{"compound": "ordered GeSe0.75Te0.25", "space_group": "Cmmm", "method": "TASK", "remark": "doubtful: the gap is so narrow that the bands may be crossed or inverted", "computed smallest direct gap [eV]": 0.056}
{"compound": "LiBC4N4", "space_group": "P-43m", "method": "r²SCAN+D3(BJ)-ATM", "static dielectric constant": 2.8}
{"compound": "TiZnBi", "space_group": "I4/mmm", "system": "+5.4% shear strain between [110] and [001]", "method": "DFT (PBEsol)", "density of states within about 0.2 eV of the Fermi level [states/eV per atom]": 0.652, "energy relative to the unstrained cell [meV/atom]": 7.781, "shear stress [GPa]": 2.329}
{"compound": "ordered Hf0.25Zr0.5Ti0.25O2", "space_group": "P-42m", "system": "(100)-plane biaxial strain: +1%", "method": "DFT (r2SCAN)", "lattice constant c [Å]": 5.113, "density [g/cm³]": 6.762, "mean distance to the nearest neighbour [Å]": 1.998, "shortest distance from Zr to its first shell of neighbours [Å]": 2.088, "longest distance from Zr to its first shell of neighbours [Å]": 2.374, "strain normal to the (100) plane [%]": -0.712}
{"compound": "wurtz-stannite Cu2CdSiSe4", "system": "+2% [100] uniaxial strain, lateral dimensions fixed", "method": "hybrid DFT (HSE06)", "computed smallest direct gap [eV]": 1.513, "energy relative to the unstrained cell [meV/atom]": 2.721, "uniaxial stress, positive in tension [GPa]": 1.891}
{"compound": "hafnium indium carbide (Hf2InC)", "space_group": "R3m", "method": "DFT (PBEsol)", "density of states within about 0.2 eV of the Fermi level [states/eV per atom]": 0.238, "mean Fermi velocity [10⁵ m/s]": 6.196, "Drude plasma energy (mean over directions) [eV]": 3.894, "Drude plasma energy (in the basal plane) [eV]": 4.652, "Drude plasma energy (along c) [eV]": 1.480, "resistivity times mean free path, ρλ (mean over directions) [10⁻¹⁶ Ω m²]": 22.24}
{"compound": "intermetallic SrRhGa6", "space_group": "P4/mmm", "method": "PET-MAD-S 1.6 (machine-learned potential)", "elastic constant C44 [GPa]": 31.97, "Poisson's ratio (Hill average)": 0.302, "longitudinal speed of sound in a polycrystal [km/s]": 4.182, "transverse speed of sound in a polycrystal [km/s]": 2.225, "elastic Debye temperature [K]": 277.6}
{"compound": "palladium cadmium arsenide (Pd5CdAs)", "space_group": "P4/mmm", "method": "MS-PBEl", "density of states within about 0.2 eV of the Fermi level [states/eV per atom]": 0.375}
{"compound": "vanadium lead oxide (VPbO2)", "space_group": "R-3m", "system": "+1% uniaxial deformation along [11-20]", "method": "DFT (r2SCAN)", "remark": "doubtful: the cells may be in different spin or electronic states, so their differences needn't come from the stated change", "lowest optical phonon at the zone centre (negative if imaginary) [cm⁻¹]": 34.22}
{"compound": "ScAl3Si2O10", "space_group": "Pnn2", "method": "DFT (r2SCAN)", "computed smallest direct gap [eV]": 5.630}
{"compound": "CaInSnH", "space_group": "P3m1", "method": "hybrid DFT (HSE06)", "lowest optical phonon at the zone centre (negative if imaginary) [cm⁻¹]": 91.49}
{"compound": "intermetallic TaMoCo2", "space_group": "Cmmm", "method": "RPA@r²SCAN", "remark": "doubtful: it includes the strain energy of another functional's geometry", "formation energy [eV per atom]": 0.04}
{"compound": "Nb3Sb", "space_group": "Pm-3n", "method": "DFT (LDA)", "density of states within about 0.4 eV of the Fermi level [states/eV per atom]": 0.737}
{"compound": "ZnMoO4", "space_group": "I41/a", "observed": "ZnMoO4 (P2/c): optical gap 3.17 eV (at an unstated temperature, by optical absorption, on a powder of microcrystals)", "method": "r²SCAN50", "computed smallest direct gap [eV]": 6.555}
{"compound": "scandium selenide (Sc2Se3)", "space_group": "R-3c", "method": "OFR2", "electron effective mass [electron masses]": 1.08}
{"compound": "CV2", "space_group": "P-3m1", "system": "+5.4% shear strain between [0001] and [1-100]", "method": "MACE-MPA-0 (machine-learned potential)", "lowest optical phonon at the zone centre (negative if imaginary) [cm⁻¹]": 177.2}
{"compound": "zirconium gold chloride (ZrAuCl6)", "space_group": "P-1", "system": "(010)-plane biaxial strain: -2%", "method": "r²SCAN+D3(BJ)", "density of states within about 0.2 eV of the Fermi level [states/eV per atom]": 0.567, "energy relative to the unstrained cell [meV/atom]": 4.743, "mean in-plane stress, positive in tension [GPa]": -1.546}
{"compound": "intermetallic TaAuAl", "space_group": "P-62m", "method": "r²SCAN+rVV10", "volume [Å³ per atom]": 16.7}
{"compound": "intermetallic Ag2Al5", "space_group": "C2/m", "system": "constrained to the Co2Al5 lattice", "method": "DFT (r2SCAN)", "electron-phonon coupling constant λ": 0.305, "electrons' mean free path at 300 K [nm]": 17.63}
{"compound": "lanthanum iron cobalt phosphide (LaFeCoP2)", "space_group": "I-4m2", "method": "DFT (r2SCAN)", "density of states within about 0.2 eV of the Fermi level [states/eV per atom]": 0.473, "shear modulus (Hill average) [GPa]": 82.78, "Young's modulus (Hill average) [GPa]": 206.2, "elastic constant C11 [GPa]": 290.6, "elastic constant C12 [GPa]": 77.83, "elastic constant C13 [GPa]": 89.41}
{"compound": "scandium potassium telluride (ScKTe2)", "space_group": "P-3m1", "method": "PET-OMat-S (machine-learned potential)", "remark": "without LO-TO splitting", "highest zone-center phonon [cm⁻¹]": 235}
{"compound": "ScFeB2O6", "space_group": "R-3", "method": "DFT (r2SCAN)", "remark": "not the ground state", "volume [Å³ per atom]": 9.5}
{"compound": "Sb2InGaS6", "space_group": "R3", "method": "DFT (r2SCAN)", "mean electronic relative permittivity": 9.610, "long-wavelength refractive index (mean over directions)": 3.100}
{"compound": "tetragonal BaO2", "space_group": "I4/mmm", "system": "+1.5% [001] uniaxial strain, lateral dimensions fixed", "observed": "unstrained BaO2 (I4/mmm): highest zone-centre phonon 843 cm⁻¹ (powder, Raman)", "method": "DFT (PBEsol)", "remark": "without LO-TO splitting", "highest zone-center phonon [cm⁻¹]": 908}